1. ScRuCoP₂ (scandium ruthenium cobalt phosphide) [I4̄m2, #119]: MACE-MPA-0 (machine-learned potential) elastic stiffness constant C44 49.82 GPa, VRH Poisson's ratio 0.325, longitudinal wave velocity of the polycrystalline aggregate 6.276 km/s, transverse wave speed c_T in a polycrystalline solid 3.197 km/s, Debye characteristic temperature from elastic data 445.8 K
2. Zr4ZnGaC2 [P-6m2], (11-20) surface, 4.9 Å film: HSE06 E_vac − E_F 3.2 eV
3. Sn4PbGe3Se2Te6 [Pm]: PET-MAD-S 1.6 (machine-learned potential) average volume per atom 30 Å^3/atom
4. MnPdP (manganese palladium phosphide) [P4/nmm, #129], neutral missing Mn atom, 24-atom cell, chemical potentials of the pure elements: GGA-PBEsol defect formation energy 1.4 eV
5. MgBi₂Te₄ (magnesium bismuth telluride), Sn dopant on a Bi site in a sheet, site fraction 1/8: r²SCAN (remark: doubtful) E_vac − E_F 5.1 eV
6. ScIrGa [Pnma], (100) surface, 6.3 Å film: HSE06 E_vac − E_F 3.1 eV
7. LaY₂Sc₂ intermetallic [P4/mbm, #127]: PET-OMat-S (machine-learned potential) ΔE_f 0.1 eV/atom
8. Pd₃Te₂ (palladium telluride) [Cmcm, #63], (100) face, 7.8 Å slab: r²SCAN (remark: doubtful) D(E) averaged from about 0.2 eV below to about 0.2 eV above E_F 0.512 states/eV per atom
9. NbP₂ (niobium diphosphide) [C2/m, #12], (010) face, 9.7 Å slab: GGA-PBEsol E_vac − E_F 4.5 eV
10. Co2Pt3Cu7 [Cmmm]: PBEsol+DMFT largest lasting magnetic moment of any d shell in the paramagnetic regime 1.575 μ_B, maximum instantaneous local moment of a d shell 1.855 μ_B, ratio of the quasiparticle effective mass to the band mass 4.399
11. Sn2S3Se [C2], Te substituting for S (site 2 of 2), 1 in 18: evGW0@r²SCAN calculated largest E_g near the Fermi energy 2.956 eV, calculated occupied-unoccupied gap 2.956 eV
12. CdSn3Se4 [R-3m]: WC calculated occupied-unoccupied gap 0.020 eV
13. K₅AuI₄ (potassium gold iodide) [I4/mmm, #139]: SCAN+rVV10 calculated largest E_g near the Fermi energy 3.547 eV, calculated occupied-unoccupied gap 3.547 eV
14. Ba4AgIn [P4/mmm], Cd substituting for Ag, 1 in 4: GGA-PBEsol D(E) averaged from about 0.4 eV below to about 0.4 eV above E_F 1.007 states/eV per atom
15. ZnCd₄S₅ (zinc cadmium sulfide) [I4̄, #82]: LDA CBM effective mass 0.11 m_e
16. GaBaSbF [P4/nmm, #129], neutral N interstitial defect, supercell size: 32 atoms: r²SCAN (remark: doubtful) D(E) averaged from about 0.4 eV below to about 0.4 eV above E_F 0.154 states/eV per atom
17. RuZn₃ intermetallic [I4/mmm, #139], (100) face, 3.7 Å slab: PET-MAD-S 1.6 (machine-learned potential) surface energy per unit area 1.5 J m⁻²
18. Ir₇Rh₂ intermetallic [P3̄1m, #162], (112̄0) face, 9.4 Å slab: HSE06 (remark: doubtful: it includes the strain energy of another functional's geometry) surface energy per unit area 3.1 J m⁻²
19. Zr₆C₂N₃O [C2/m, #12]: MACE-MPA-0 (machine-learned potential) B_0 247 GPa
20. Cu3Nb2O8 [P-1]: AM05+U (remark: not the ground state) maximum site-projected spin moment 0.726 μ_B [observed: ordered moment 0.89 μB (for Cu, the larger of two copper sites' moments, at 1.6 K, by neutron diffraction, on a powder)]
21. SrAgCuGe₂ (strontium silver copper germanide) [I4̄m2, #119], Al dopant on a Ge site, 25% Al doping: r²SCAN+SOC D(E) averaged from about 0.4 eV below to about 0.4 eV above E_F 0.326 states/eV per atom
22. Ga₃In₃As₄Sb₂ [Pm, #6], neutral missing As atom (site 3 of 4), 24-atom cell, chemical potentials of the pure elements: r²SCAN+D3(BJ)-ATM defect formation energy 2.4 eV
23. RbCu₂I₃ (rubidium copper iodide) [Pnma, #62], (100) face, 13.9 Å slab: HSE06 calculated minimum direct band gap 3.515 eV
24. (010) HgCsBrI₂ surface [P2₁/m, #11], 16.8 Å slab: HSE06 electron affinity (EA) 3.3 eV
25. Y4SiAsS2 [P2/m]: r²SCAN (remark: doubtful) D(E) averaged from about 0.4 eV below to about 0.4 eV above E_F 0.214 states/eV per atom
26. Zr₂TiS₆ (zirconium titanium sulfide) [C2/m, #12]: vdW-DF-cx ΔE_f -1.7 eV/atom
27. YRuIn₃ intermetallic [Pm3̄m, #221], neutral Ru on the In site (14-fold site), 30-atom cell, chemical potentials of the pure elements: PET-OMat-S (machine-learned potential) defect formation energy 1.1 eV
28. RhBiS (rhodium bismuth sulfide) [P2₁3, #198]: MACE-MPA-0+D3(BJ) (machine-learned potential) average volume per atom 19 Å^3/atom
29. GdNbO4 [C2/c], C substituting for O (3-fold site), 1 in 16: DD-RSH-CAM (remark: doubtful: a label or description may not fit the structure that was computed) calculated largest E_g near the Fermi energy 3.033 eV, calculated occupied-unoccupied gap 3.033 eV [observed: GdNbO4 (C2/c): optical gap 4.93 eV (from a fit that allows for excitons, at an unstated temperature, by diffuse reflectance, on a powder)]
30. Mg₂ZnCdS₄ (magnesium zinc cadmium sulfide) [Cm, #8]: HSE06 calculated density 3.252 g/cc, average nearest-neighbor distance ⟨d_NN⟩ 2.407 Å, unit-cell edge length a 13.01 Å, b-axis lattice constant 8.013 Å, cell length c 9.516 Å, β (conventional cell) 133.1 deg
31. ZrHfS₂Se₂ [P2/m, #10], neutral native Hf interstitial, 24-atom cell, chemical potentials of the pure elements: LDA (remark: doubtful: it includes the strain energy of another functional's geometry) defect formation energy -2.0 eV
32. Cs5HBr4 [I4/mmm]: HSE06 ΔE_f -1.6 eV/atom